According to LDA+U, LaSn2O6 (I-42m) has an atomic volume of 14.1 Å3/atom.
According to PET-OMat-S (machine-learned potential), AuGa (P63/mmc) has an atomic volume of 19.5 Å3/atom. Experiment gives AuGa (Pnma) a volume of 17.14 Å³/atom (diffraction).
At the MACE-MPA-0 (machine-learned potential) level, Pd2PtSn4 (C2/m) shows an atomic volume of 22.1 Å3/atom.
According to r2SCAN, Ba2STe (Pmmn) has an atomic volume of 38.5 Å3/atom.
According to PBEsol, In5NP2Sb2 (Cm) has an atomic volume of 26.6 Å3/atom.
According to r2SCAN, ZnCd3Ge2Pb2As8 (C2) has an atomic volume of 26.8 Å3/atom.
According to r2SCAN, Nb2V3Mo2 (R-3m) has an atomic volume of 15.3 Å3/atom.
According to PBEsol, TlTaF6 (Fm-3m) has an atomic volume of 26.0 Å3/atom.
According to PBEsol, Rh5Pt4 (I4/mmm) has an atomic volume of 14.2 Å3/atom.
According to r2SCAN, Sr2CdO3 (P-3m1) has an atomic volume of 15.6 Å3/atom.
According to SOGGA, Pt2AgS3 (P-3m1) has an atomic volume of 17.6 Å3/atom.
At the r2SCAN level, Ca12Sn3SiO4 (Im-3m) shows an atomic volume of 22.1 Å3/atom.